Calculated properties

At the r2SCAN level, orthorhombic AuPdV [Pmmm, orthorhombic] (-2% uniaxial strain along [001]) shows a volume of 14.9 Å³ per atom.
According to PBEsol, monoclinic Co₄NiRu [C2/m, monoclinic] has a volume of 11.7 Å³ per atom.
At the PBEsol level, tetragonal In₅Pd [P4/mmm, tetragonal] shows a volume of 24.7 Å³ per atom.
According to PBEsol, Co3Al2Si [P4/mmm] (spins alternating (100) planes) has a volume of 11.0 Å³ per atom.
According to PBEsol, tetragonal NpSi₃ [P4/mmm, tetragonal] has a volume of 15.5 Å³ per atom.
At the LAK level, trigonal ZrSrP₂O₈ [P-3m1, trigonal] shows a volume of 14.2 Å³ per atom.
At the r2SCAN level, trigonal Ti₂SiMoC₄ [P3m1, trigonal] shows a volume of 12.3 Å³ per atom.
According to vdW-DF-cx, Sc2FeAl4Ga2 [I4/mmm] has a volume of 17.0 Å³ per atom.
According to HISS, monoclinic InGeSb [Cm, monoclinic] has a volume of 24.5 Å³ per atom.
At the AM05 level, rocksalt CdS [Fm-3m, cubic] shows a volume of 19.8 Å³ per atom. Experimentally, CdS (F-43m) has a volume of 24.81 Å³/atom (diffraction).
According to MACE-MPA-0 (machine-learned potential), monoclinic Cu₂La₃Ge₄ [C2/m, monoclinic] (-1.2% uniaxial strain along [100]) has a volume of 22.7 Å³ per atom.
At the r2SCAN level, cubic ZnIr₇ [Fm-3m, cubic] shows a volume of 14.2 Å³ per atom.
According to r²SCAN+D3(BJ), trigonal GaIn₇Se₄S₄ [P3m1, trigonal] (+1.5% biaxial strain in the (0001) plane) has a volume of 27.9 Å³ per atom.
At the PBEsol level, orthorhombic MgGaZn₂ [Pmma, orthorhombic] (+1% uniaxial strain along [001]) shows a volume of 16.3 Å³ per atom.
At the HSE06 level, orthorhombic Ga₂BaB₂O₇ [Cmcm, orthorhombic] (-1.5% biaxial strain in the (001) plane) shows a volume of 12.2 Å³ per atom. Measurements on unstrained Ga2BaB2O7 (Cmcm) find a volume of 12.36 Å³/atom (diffraction).
According to PBEsol, orthorhombic Al₄Pt₂Mo₂Ta [C222, orthorhombic] (at 4 GPa) has a volume of 15.0 Å³ per atom.
At the PET-OMat-S (machine-learned potential) level, trigonal Cu₅Au₄Co [P3m1, trigonal] shows a volume of 14.6 Å³ per atom.
At the PBEsol level, monoclinic Ni₃Au₄ [Cm, monoclinic] shows a volume of 14.3 Å³ per atom.
At the PET-OMat-S+D3(BJ) (machine-learned potential) level, SO2 [Aea2] shows a volume of 17.9 Å³ per atom. In experiments on SO2 (Aea2), the volume is 18.45 Å³/atom (143 K, diffraction).
At the PET-OMat-S (machine-learned potential) level, trigonal In₃Cu₄Ni₄Co [P3m1, trigonal] (at 3 GPa) shows a volume of 13.3 Å³ per atom.
At the SCAN0 level, BeZn2Se2Te [P3m1] shows a volume of 22.4 Å³ per atom.
At the PET-MAD-S 1.6 (machine-learned potential) level, orthorhombic ZrSrO₃ [Cmcm, orthorhombic] (at 5 GPa) shows a volume of 13.5 Å³ per atom. In the lab, ZrSrO3 (Pnma) at ambient pressure shows a volume of 13.79 Å³/atom (diffraction).
At the HISS level, tetragonal Hg₂Mg₂Sr [I4/mmm, tetragonal] (+0.8% biaxial strain in the (100) plane) shows a volume of 27.2 Å³ per atom.
According to HSE06, tetragonal IrLaMgGe₂ [I-4m2, tetragonal] (+2.4% uniaxial strain along [001]) has a volume of 19.7 Å³ per atom.